crystal; space group; case; theory; remark; result; observed
magnesium thallium aluminum iodide Mg2TlAlI8; Cmmm; -; PET-MAD-S 1.6 (machine-learned potential); -; volume per atom 38.2 Å³/atom; -
chromium titanium tantalum nitride CrTiTaN3; P-3m1; -; LAK; -; "density of states within about 0.4 eV of the Fermi energy 0.372 states/eV per atom; spin polarization ratio near the Fermi energy -13.03 %; max. atomic spin moment m_s 2.491 μB"; -
Mg2CdZnSe4; Pm; -; DFT-PBEsol; -; "ρ 4.385 g/cm3; mean NN distance 2.513 angstrom; lattice constant a 7.215 angstrom; lattice parameter b 4.170 angstrom; c 7.244 angstrom; interaxial angle β in the conventional cell 109.6 °"; -
SrSi6N8; Imm2; -; DFT-PBE; doubtful: it includes the strain energy of another functional's geometry; E_f -1.03 eV per atom; -
gallium aluminum oxide GaAlO3; R3m; -; GW (G0W0@PBE); -; computed direct band gap 3.872 eV; GaAlO3 (alloy, R-3c): band gap = 6.45 eV (film, XPS energy-loss onset)
In2NSb; P-4m2; -; PET-MAD-S 1.6 (machine-learned potential); -; E_f 0.10 eV per atom; -
MnFe3Ni3Co intermetallic; Pmm2; -; DFT-PBEsol; -; "density of states within about 0.4 eV of the Fermi energy 1.204 states/eV per atom; spin polarization ratio near the Fermi energy -30.63 %; max. atomic spin moment m_s 2.852 μB"; -
tantalum iridium oxide TaIrO4; P2_1/c; at p = 5 GPa; r²SCAN+D3(BJ)-ATM; doubtful; directionally averaged hole effective mass (harmonic mean) 1.151 m_e; -
MgZn6Se7; R3m; +1.6% biaxial strain in the (0001) plane; DFT-PBE; -; relative change in the (0001) interplanar spacing -0.975 %; -
zinc indium gallium oxide Zn3InGaO6; R3m; -; MACE-MPA-0 (machine-learned potential); -; volume per atom 12.3 Å³/atom; -
kesterite Ag2ZnSiSe4; -; ε = +2% along [100], all other strain components zero; DFT-PBE; -; electron effective mass m* 0.09 m_e; -
ferric titanate (Fe2TiO5); Cmc2_1; uniaxial [100] strain of -1.5%; DFT-PBE; -; "directionally averaged hole effective mass (harmonic mean) 1.359 m_e; max. atomic spin moment m_s 3.869 μB; strain energy E_s 1.255 meV per atom; uniaxial stress σ (positive in tension) -2.230 GPa"; -
scheelite-type silver perrhenate; -; -; LAK; doubtful; directionally averaged hole effective mass (harmonic mean) 2.123 m_e; -
AuCu3-type ScIn3; -; biaxially strained by -1.5% in the (111) plane; SCAN; -; density of states within about 0.2 eV of the Fermi energy 0.464 states/eV per atom; -
Zr2AlN; P63/mmc; +1% biaxial strain in the (0001) plane; DFT-PBE; -; "lattice constant a 3.286 angstrom; c 14.31 angstrom; ρ 5.545 g/cm3; mean NN distance 2.458 angstrom; minimum first-shell coordination distance d_min of N 2.280 angstrom; largest N–ligand distance in the first coordination shell 2.280 angstrom"; -
FePtPd6 intermetallic; P4/mmm; -; EAM (force field); -; C44 86.28 GPa; -
HfTi4N5; I4/m; -4.5% biaxial strain in the (100) plane, other dimensions held; GFN1-xTB (tight binding); -; "strain energy E_s 66.90 meV per atom; average in-plane stress (tensile positive) -30.63 GPa"; -
PbTaAsO6; P312; -; MACE-MPA-0 (machine-learned potential); -; "Hill-averaged shear modulus G_H 41.75 GPa; polycrystalline Young's modulus (Hill) 108.7 GPa; C11 206.9 GPa; C12 99.04 GPa; C13 43.18 GPa; C33 106.6 GPa"; -
layered perovskite Na2La2Ti3O10; -; biaxially strained by +4.5% in the (001) plane; DFT-PBEsol; -; "strain energy E_s 37.20 meV per atom; average in-plane stress (tensile positive) 10.47 GPa"; -
ordered Si0.5Ge0.25Sn0.25; P-4m2; uniaxial [001] strain of -3%; DFT-r2SCAN; -; "lattice constant a 4.118 angstrom; c 5.627 angstrom; ρ 4.307 g/cm3; mean NN distance 2.466 angstrom; minimum first-shell coordination distance d_min of Sn 2.555 angstrom; largest Sn–ligand distance in the first coordination shell 2.555 angstrom"; -
chromium niobium nitride Cr3NbN4; P4/mmm; using the Ti3NbN4 cell parameters; DFT-PBEsol; -; net spin moment 0.94 μB per atom; -
barium strontium hafnium oxide BaSrHf2O6; Amm2; -; DFT-PBEsol; -; electron effective mass m* 0.58 m_e; -
MnFe4Co2 intermetallic; Fmm2; biaxially strained by +0.8% in the (001) plane; MACE-MPA-0 (machine-learned potential); -; "strain energy E_s 1.603 meV per atom; average in-plane stress (tensile positive) 2.743 GPa"; -
hexagonal boron nitride; -; biaxially strained by -0.5% in the (0001) plane; HSE06@PBE; -; computed direct band gap 4.882 eV; BN (hexagonal layered, P63/mmc): smallest direct gap = 6.36 eV (film, 300 K, photocurrent excitation spectroscopy)
lithium silver tantalum oxide Li2AgTaO4; P-6m2; -; DFT-PBEsol; -; "ρ 5.955 g/cm3; mean NN distance 1.996 angstrom; lattice constant a 3.496 angstrom; c 9.659 angstrom; average Ta-site bond length (5 nearest neighbors) 1.974 angstrom"; -
ordered NiGe0.5Si0.5; P2_1/m; -; optB86b-vdW; -; E_f -0.41 eV per atom; -
HfSi5C6; P3m1; -; GW (G0W0@PBE); -; computed direct band gap 1.742 eV; -
iron cobalt nickel boride FeCo2NiB2; Cm; biaxially strained by -1% in the (010) plane; DFT-PBEsol; -; "density of states within about 0.2 eV of the Fermi energy 1.017 states/eV per atom; spin polarization ratio near the Fermi energy -44.54 %; max. atomic spin moment m_s 1.806 μB; strain energy E_s 2.153 meV per atom; average in-plane stress (tensile positive) -4.377 GPa"; -
calcium plumbate (Ca2PbO4); Pbam; -; DFT-PBEsol; -; directionally averaged hole effective mass (harmonic mean) 1.763 m_e; -
Sn4GeSi7; Cm; uniaxial [010] strain of +1%; r²SCAN+rVV10; -; density of states within about 0.4 eV of the Fermi energy 0.098 states/eV per atom; -
ThRh2Si2; I4/mmm; +2.4% biaxial strain in the (100) plane; WC; -; density of states within about 0.2 eV of the Fermi energy 0.549 states/eV per atom; -
cadmium chromium sulfide thiospinel; -; biaxially strained by +0.5% in the (001) plane; DFT-HSE06; -; net spin moment 0.86 μB per atom; unstrained CdCr2S4 (spinel, Fd-3m): saturation moment per atom = 0.86 μB